Simulation summary

compound  symmetry  system  functional  remark  result  expt.
wolframite-type manganese molybdate  No. 13  -  r²SCAN+U  -  atomic volume 11.4 A^3/atom  MnMoO4 (C2/m): volume 14.23 Å³/atom (diffraction)
Mo-Pd compound MoPd₈  No. 139  (110) facet  DFT (r2SCAN)  -  workfunction 4.79 eV  -
zircon-type praseodymium chromate(V)  -  -  r²SCAN+U  4f moments left out  largest site-resolved magnetic moment 0.79 μB; magnetisation μ_0M 0.13 T; FM stabilisation energy against the most favourable competing order 3.2 meV per magnetic atom  -
zinc vanadium oxide ZnV₃O₇  No. 62  -  r²SCAN+U  -  mass per unit volume 4.09 g/cm³; energy above the convex hull of competing phases 37 meV atom⁻¹  -
half-Heusler TaRuSb  -  -  r²SCAN+rVV10  -  heat of formation -0.46 eV per atom  -
elpasolite K₂LiAlF₆  -  -  DFT (r2SCAN)  -  magnetic moment 0.00 μB/atom  -
titanium tin oxide Ti₃SnO  No. 63  j: 0.0, double counting: fixed, bands: r2scan, kelvin: 600  r²SCAN+DMFT at 600 K with J = 0 eV and a fixed double counting  -  magnetic-ion PDOS normalized to the total DOS at the poorer DMFT gap edge (0 when the gap is absent or determined by a wide band) 0.00 %  -
dimorphite (tetraarsenic trisulfide)  -  -  diffusion Monte Carlo on cohesion (with LDA's fixed nodes)  -  DMC atomization energy per atom 3.01 eV per atom  -
dysprosium aluminum sulfide Dy₇AlS₅  No. 12  -  DFT (r2SCAN)  4f moments left out  magnetic moment 0.00 μB/atom  -
ZnAlON  Pmn21  -  hybrid DFT (HSE06)  -  calculated E_gap 3.65 eV  -
lanthanum manganese nitride LaMnN₂  No. 59  -  DFT (r2SCAN)  -  calculated E_gap 0.47 eV  -
Fe-Al compound Fe₇Al  No. 229  -  r²SCAN+DMFT at 600 K with a fixed double counting, paramagnetic  -  band gap of the paramagnetic state from DMFT 0.0 eV; largest instantaneous local magnetic moment along one axis from DMFT 2.49 μB; largest PM-state long-lived site magnetic moment along one axis calculated with DMFT 2.11 μB  -
Zr2PbC  P63/mmc  -  DFT-PBEsol  -  heat of formation -0.76 eV per atom  -
thorium uranium carbide ThUC₂  No. 166  -  DFT (r2SCAN)  -  atomic volume 16.9 A^3/atom  -
sodium magnesium fluoride Na₂Mg₃F₈  No. 166  -  diffusion Monte Carlo on cohesion (with LDA's fixed nodes)  -  DMC atomization energy per atom 4.67 eV per atom  -
zinc cobalt fluoride ZnCoF₆  No. 148  -  DFT (r2SCAN)  -  magnetic moment 0.00 μB/atom  -
YCl3  C2/m  -  hybrid DFT (HSE06)  -  calculated E_gap 5.91 eV  -
Th-Tc-Al compound Th₂TcAl₃  No. 194  (11-20) facet  DFT (r2SCAN)  -  workfunction 3.53 eV  -
VMo2O6  P42/mnm  -  a test of r²SCAN+U's magnetic order (no splitting calculated)  not an altermagnet  average altermagnetic spin splitting (HSE06) 0.000 eV  -
FeTiO3  P-1  -  UppASD on a fit to orders in HSE06  -  AFM transition temperature T_N (as used in spin dynamics) 57 K  -
nickel hafnium oxide Ni₂HfO₄  No. 227  -  r²SCAN+U  -  mass per unit volume 7.59 g/cm³; energy above the convex hull of competing phases 130 meV atom⁻¹  -
ordered SrSe₀.₂₅S₀.₇₅(101) surface  No. 12  -  DFT (r2SCAN)  -  surface energy γ 0.44 J/m^2  -
sodium lead fluoride NaPbF₃  No. 161  -  DFT (r2SCAN)  -  heat of formation -2.70 eV per atom  -
calcium vanadium oxide CaV₃O₈  No. 12  -  r²SCAN+U  -  bulk modulus 70 GPa  -